{"compound": "ZnNi₂O₄", "space_group": "I4₁/a", "method": "r²SCAN+U", "K/μ": 2.75, "longitudinal wave velocity [km s⁻¹]": 6.89, "shear wave velocity [km s⁻¹]": 3.41, "Debye-averaged speed of sound [km s⁻¹]": 3.83, "characteristic Debye temperature Θ [K]": 532, "minimum lattice thermal conductivity [W/m-K]": 1.7}
{"compound": "SrSe₂O₅", "space_group": "P-1", "method": "DFT (r2SCAN)", "K/μ": 1.68, "longitudinal wave velocity [km s⁻¹]": 3.73, "shear wave velocity [km s⁻¹]": 2.15, "Debye-averaged speed of sound [km s⁻¹]": 2.38, "characteristic Debye temperature Θ [K]": 281, "minimum lattice thermal conductivity [W/m-K]": 0.70}
{"compound": "CuZrNS", "space_group": "R-3m", "method": "DFT (r2SCAN)", "K/μ": 2.41, "longitudinal wave velocity [km s⁻¹]": 6.24, "shear wave velocity [km s⁻¹]": 3.22, "Debye-averaged speed of sound [km s⁻¹]": 3.61, "characteristic Debye temperature Θ [K]": 443, "minimum lattice thermal conductivity [W/m-K]": 1.2}
{"compound": "CuMnCrO4", "space_group": "Imma", "method": "r²SCAN+U", "K/μ": 2.66, "longitudinal wave velocity [km s⁻¹]": 7.01, "shear wave velocity [km s⁻¹]": 3.51, "Debye-averaged speed of sound [km s⁻¹]": 3.94, "characteristic Debye temperature Θ [K]": 539, "minimum lattice thermal conductivity [W/m-K]": 1.6}
{"compound": "NbCoP", "space_group": "Pnma", "method": "DFT (r2SCAN)", "remark": "metallic, and in good metals electrons carry most of the heat", "K/μ": 1.89, "longitudinal wave velocity [km s⁻¹]": 7.26, "shear wave velocity [km s⁻¹]": 4.04, "Debye-averaged speed of sound [km s⁻¹]": 4.50, "characteristic Debye temperature Θ [K]": 575, "minimum lattice thermal conductivity [W/m-K]": 1.6}
{"compound": "Sr₂FeCrO₆", "space_group": "P1", "method": "r²SCAN+U", "K/μ": 2.05, "longitudinal wave velocity [km s⁻¹]": 6.60, "shear wave velocity [km s⁻¹]": 3.59, "Debye-averaged speed of sound [km s⁻¹]": 4.00, "characteristic Debye temperature Θ [K]": 527, "minimum lattice thermal conductivity [W/m-K]": 1.5}
{"compound": "BiSb₃Se₆", "space_group": "P2₁/m", "method": "r²SCAN+rVV10", "K/μ": 3.13, "longitudinal wave velocity [km s⁻¹]": 2.66, "shear wave velocity [km s⁻¹]": 1.26, "Debye-averaged speed of sound [km s⁻¹]": 1.41, "characteristic Debye temperature Θ [K]": 138, "minimum lattice thermal conductivity [W/m-K]": 0.31}
{"compound": "HfIr6Si4", "space_group": "P-6m2", "method": "DFT (r2SCAN)", "remark": "metallic, and in good metals electrons carry most of the heat", "K/μ": 2.62, "longitudinal wave velocity [km s⁻¹]": 5.24, "shear wave velocity [km s⁻¹]": 2.63, "Debye-averaged speed of sound [km s⁻¹]": 2.95, "characteristic Debye temperature Θ [K]": 362, "minimum lattice thermal conductivity [W/m-K]": 0.99}
{"compound": "Ca₂Au₂InAl₃", "space_group": "Cm", "method": "DFT (r2SCAN)", "remark": "metallic, and in good metals electrons carry most of the heat", "K/μ": 1.63, "longitudinal wave velocity [km s⁻¹]": 4.43, "shear wave velocity [km s⁻¹]": 2.58, "Debye-averaged speed of sound [km s⁻¹]": 2.86, "characteristic Debye temperature Θ [K]": 309, "minimum lattice thermal conductivity [W/m-K]": 0.70}
{"compound": "AgVO₃", "space_group": "R-3", "method": "DFT (r2SCAN)", "K/μ": 3.78, "longitudinal wave velocity [km s⁻¹]": 5.31, "shear wave velocity [km s⁻¹]": 2.35, "Debye-averaged speed of sound [km s⁻¹]": 2.65, "characteristic Debye temperature Θ [K]": 346, "minimum lattice thermal conductivity [W/m-K]": 1.1}
{"compound": "Ti₆BSb₂", "space_group": "P-62m", "method": "DFT (r2SCAN)", "remark": "metallic, and in good metals electrons carry most of the heat", "K/μ": 1.65, "longitudinal wave velocity [km s⁻¹]": 6.30, "shear wave velocity [km s⁻¹]": 3.64, "Debye-averaged speed of sound [km s⁻¹]": 4.04, "characteristic Debye temperature Θ [K]": 471, "minimum lattice thermal conductivity [W/m-K]": 1.2}
{"compound": "Fe₃Ga", "space_group": "Pm-3n", "method": "DFT (r2SCAN)", "remark": "metallic, and in good metals electrons carry most of the heat", "K/μ": 2.82, "longitudinal wave velocity [km s⁻¹]": 5.15, "shear wave velocity [km s⁻¹]": 2.53, "Debye-averaged speed of sound [km s⁻¹]": 2.84, "characteristic Debye temperature Θ [K]": 366, "minimum lattice thermal conductivity [W/m-K]": 1.1}
{"compound": "Rh₄Cu", "space_group": "I4/m", "method": "DFT (r2SCAN)", "remark": "metallic, and in good metals electrons carry most of the heat", "K/μ": 2.08, "longitudinal wave velocity [km s⁻¹]": 5.96, "shear wave velocity [km s⁻¹]": 3.23, "Debye-averaged speed of sound [km s⁻¹]": 3.60, "characteristic Debye temperature Θ [K]": 452, "minimum lattice thermal conductivity [W/m-K]": 1.2}
{"compound": "Na3Mg(CO3)2Cl", "space_group": "Fd-3", "method": "DFT (r2SCAN)", "K/μ": 1.60, "longitudinal wave velocity [km s⁻¹]": 6.42, "shear wave velocity [km s⁻¹]": 3.74, "Debye-averaged speed of sound [km s⁻¹]": 4.15, "characteristic Debye temperature Θ [K]": 523, "minimum lattice thermal conductivity [W/m-K]": 1.4}
{"compound": "HfZr₂Zn₂", "space_group": "P4/mbm", "method": "DFT (r2SCAN)", "remark": "metallic, and in good metals electrons carry most of the heat", "K/μ": 2.36, "longitudinal wave velocity [km s⁻¹]": 4.56, "shear wave velocity [km s⁻¹]": 2.38, "Debye-averaged speed of sound [km s⁻¹]": 2.66, "characteristic Debye temperature Θ [K]": 294, "minimum lattice thermal conductivity [W/m-K]": 0.71}
{"compound": "Hf₂Pd₂Cu₂InAl", "space_group": "P-4m2", "method": "DFT (r2SCAN)", "remark": "metallic, and in good metals electrons carry most of the heat", "K/μ": 3.34, "longitudinal wave velocity [km s⁻¹]": 4.46, "shear wave velocity [km s⁻¹]": 2.06, "Debye-averaged speed of sound [km s⁻¹]": 2.32, "characteristic Debye temperature Θ [K]": 274, "minimum lattice thermal conductivity [W/m-K]": 0.75}
{"compound": "CsCd4As3", "space_group": "P4/mmm", "method": "r²SCAN+rVV10", "K/μ": 1.81, "longitudinal wave velocity [km s⁻¹]": 3.06, "shear wave velocity [km s⁻¹]": 1.73, "Debye-averaged speed of sound [km s⁻¹]": 1.92, "characteristic Debye temperature Θ [K]": 190, "minimum lattice thermal conductivity [W/m-K]": 0.40}
{"compound": "MnPdO4", "space_group": "C2/m", "method": "r²SCAN+U+rVV10", "K/μ": 1.54, "longitudinal wave velocity [km s⁻¹]": 5.02, "shear wave velocity [km s⁻¹]": 2.96, "Debye-averaged speed of sound [km s⁻¹]": 3.28, "characteristic Debye temperature Θ [K]": 441, "minimum lattice thermal conductivity [W/m-K]": 1.2}
{"compound": "SrCa₈Ir₂", "space_group": "C2/m", "method": "DFT (r2SCAN)", "remark": "metallic, and in good metals electrons carry most of the heat", "K/μ": 2.02, "longitudinal wave velocity [km s⁻¹]": 3.11, "shear wave velocity [km s⁻¹]": 1.70, "Debye-averaged speed of sound [km s⁻¹]": 1.90, "characteristic Debye temperature Θ [K]": 173, "minimum lattice thermal conductivity [W/m-K]": 0.34}
{"compound": "Li2MnP2O7", "space_group": "P21/c", "method": "r²SCAN+U", "K/μ": 1.92, "longitudinal wave velocity [km s⁻¹]": 6.54, "shear wave velocity [km s⁻¹]": 3.63, "Debye-averaged speed of sound [km s⁻¹]": 4.04, "characteristic Debye temperature Θ [K]": 539, "minimum lattice thermal conductivity [W/m-K]": 1.5}
{"compound": "Te₂Se", "space_group": "R3m", "method": "r²SCAN+rVV10", "K/μ": 2.10, "longitudinal wave velocity [km s⁻¹]": 2.77, "shear wave velocity [km s⁻¹]": 1.49, "Debye-averaged speed of sound [km s⁻¹]": 1.67, "characteristic Debye temperature Θ [K]": 158, "minimum lattice thermal conductivity [W/m-K]": 0.32}
{"compound": "Sc₃RhGa₃", "space_group": "C2/m", "method": "DFT (r2SCAN)", "remark": "metallic, and in good metals electrons carry most of the heat", "K/μ": 2.19, "longitudinal wave velocity [km s⁻¹]": 5.21, "shear wave velocity [km s⁻¹]": 2.78, "Debye-averaged speed of sound [km s⁻¹]": 3.10, "characteristic Debye temperature Θ [K]": 348, "minimum lattice thermal conductivity [W/m-K]": 0.85}
{"compound": "V2O5", "space_group": "Pnma", "method": "r²SCAN+rVV10", "K/μ": 2.36, "longitudinal wave velocity [km s⁻¹]": 3.68, "shear wave velocity [km s⁻¹]": 1.91, "Debye-averaged speed of sound [km s⁻¹]": 2.14, "characteristic Debye temperature Θ [K]": 262, "minimum lattice thermal conductivity [W/m-K]": 0.71}
{"compound": "GaAl₂N₃", "space_group": "Cc", "method": "DFT (r2SCAN)", "K/μ": 1.65, "longitudinal wave velocity [km s⁻¹]": 9.34, "shear wave velocity [km s⁻¹]": 5.41, "Debye-averaged speed of sound [km s⁻¹]": 6.00, "characteristic Debye temperature Θ [K]": 810, "minimum lattice thermal conductivity [W/m-K]": 2.3}
{"compound": "Ca3MgZn8", "space_group": "R3m", "method": "DFT (r2SCAN)", "remark": "metallic, and in good metals electrons carry most of the heat", "K/μ": 1.86, "longitudinal wave velocity [km s⁻¹]": 4.45, "shear wave velocity [km s⁻¹]": 2.49, "Debye-averaged speed of sound [km s⁻¹]": 2.77, "characteristic Debye temperature Θ [K]": 311, "minimum lattice thermal conductivity [W/m-K]": 0.74}
{"compound": "HfNiPdZn", "space_group": "F-43m", "method": "DFT (r2SCAN)", "remark": "metallic, and in good metals electrons carry most of the heat", "K/μ": 4.47, "longitudinal wave velocity [km s⁻¹]": 4.35, "shear wave velocity [km s⁻¹]": 1.80, "Debye-averaged speed of sound [km s⁻¹]": 2.04, "characteristic Debye temperature Θ [K]": 247, "minimum lattice thermal conductivity [W/m-K]": 0.73}
{"compound": "Zr2Au", "space_group": "C2/m", "method": "DFT (r2SCAN)", "remark": "metallic, and in good metals electrons carry most of the heat", "K/μ": 3.15, "longitudinal wave velocity [km s⁻¹]": 4.17, "shear wave velocity [km s⁻¹]": 1.97, "Debye-averaged speed of sound [km s⁻¹]": 2.22, "characteristic Debye temperature Θ [K]": 239, "minimum lattice thermal conductivity [W/m-K]": 0.59}
{"compound": "wadsleyite-type Mn₂GeO₄", "method": "r²SCAN+U", "K/μ": 2.51, "longitudinal wave velocity [km s⁻¹]": 6.87, "shear wave velocity [km s⁻¹]": 3.51, "Debye-averaged speed of sound [km s⁻¹]": 3.93, "characteristic Debye temperature Θ [K]": 519, "minimum lattice thermal conductivity [W/m-K]": 1.5, "measured": "longitudinal speed of sound 7.2 km/s (polycrystal, 97.9% dense, ultrasonic pulse superposition), transverse speed of sound 3.68 km/s (polycrystal, 97.9% dense, ultrasonic pulse superposition)"}
{"compound": "Mg₈Mn₃O₁₁", "space_group": "R-3m", "method": "r²SCAN+U", "K/μ": 1.49, "longitudinal wave velocity [km s⁻¹]": 8.67, "shear wave velocity [km s⁻¹]": 5.16, "Debye-averaged speed of sound [km s⁻¹]": 5.71, "characteristic Debye temperature Θ [K]": 796, "minimum lattice thermal conductivity [W/m-K]": 2.3}
{"compound": "Y₃Au₄Zn₂", "space_group": "Amm2", "method": "DFT (r2SCAN)", "remark": "metallic, and in good metals electrons carry most of the heat", "K/μ": 3.26, "longitudinal wave velocity [km s⁻¹]": 3.63, "shear wave velocity [km s⁻¹]": 1.70, "Debye-averaged speed of sound [km s⁻¹]": 1.91, "characteristic Debye temperature Θ [K]": 207, "minimum lattice thermal conductivity [W/m-K]": 0.52}
{"compound": "WMo₃S₈", "space_group": "P-6m2", "method": "r²SCAN+rVV10", "K/μ": 1.45, "longitudinal wave velocity [km s⁻¹]": 4.49, "shear wave velocity [km s⁻¹]": 2.69, "Debye-averaged speed of sound [km s⁻¹]": 2.98, "characteristic Debye temperature Θ [K]": 338, "minimum lattice thermal conductivity [W/m-K]": 0.80}
{"compound": "ZrGe₂O₆", "space_group": "C2/c", "method": "DFT (r2SCAN)", "K/μ": 1.85, "longitudinal wave velocity [km s⁻¹]": 5.84, "shear wave velocity [km s⁻¹]": 3.27, "Debye-averaged speed of sound [km s⁻¹]": 3.64, "characteristic Debye temperature Θ [K]": 448, "minimum lattice thermal conductivity [W/m-K]": 1.2}